Computed values

## Hf3Ir2CuInSb2 [Imm2], (031) surface
PBEsol results
remark: may be polar
surface energy: 1.75 J/m²

## Cs1 Nd1 S2(0001) [R-3m]
r2SCAN+rVV10 results
surface energy: 0.53 J/m²

## Be2 Cu3 Ga3 Te8 [P-4], H interstitial
the study of a defect (r2SCAN+rVV10, against HSE06's band edges) results
defect's formation energy in mid-gap, under the growth that favours it: 1.70 eV

## Ba7Bi2Te4 [P1], (02-1) surface
r2SCAN+rVV10 results
surface energy: 0.50 J/m²

## Be1 P4 Zn1 [P21/c]
r²SCAN results
formation energy: -0.38 eV per atom

## Er2 K3 O12 P3 [C2/c]
HSE06 results
remark: 4f levels left out
calculated least direct gap: 6.91 eV
calculated band gap with spin-orbit coupling: 6.91 eV

## Ba1 Ge2 N2 Pt2 Sc4 Sr1 Th2 [P4/nmm]
r²SCAN results
bulk modulus: 69 GPa

## B3 F1 N2 O1 [P21]
r2SCAN+rVV10 results
hole self-trapping energy: 0.08 eV
depth of the self-trapped hole's level: 0.37 eV

## FeGa3 [P42/mnm], (101) surface, no spin
r²SCAN results
remark: may be polar
surface energy: 1.61 J/m²

## O2 Zn1(210) [Pnnm]
r²SCAN results
surface energy: 1.02 J/m²

## Ac1 O4 Ta1 [C2/c]
r²SCAN results
volume: 14.8 Å³ per atom

## Ge1 Mn1 Pt1 [P-62m]
r²SCAN results
remark: the magnetic order is undecided
largest atomic moment: 3.97 μB
magnetisation: 0.00 T
size of the spin polarisation at Fermi level: 0.00 %
lead of parallel spins over the best other order: -2 meV per magnetic atom
experimental value: Ge1 Mn1 Pt1 (P-62c): saturation moment per atom = 1.1 μB (powder, 1.8 K, SQUID magnetometry)

## SrCaHf2O6 [P21/m], (10-1) surface
r2SCAN+rVV10 results
surface energy: 1.55 J/m²

## B1 Fe1 Mn1(031) [Fmmm]
r²SCAN results
work function: 4.43 eV

## Ba1 Ga1 Mg1 [P4/nmm]
r²SCAN results
magnetic moment: 0.00 μB per atom

## Hf1 I18 Mg3 Sn4 [P3]
HSE06 results
volume: 43.5 Å³ per atom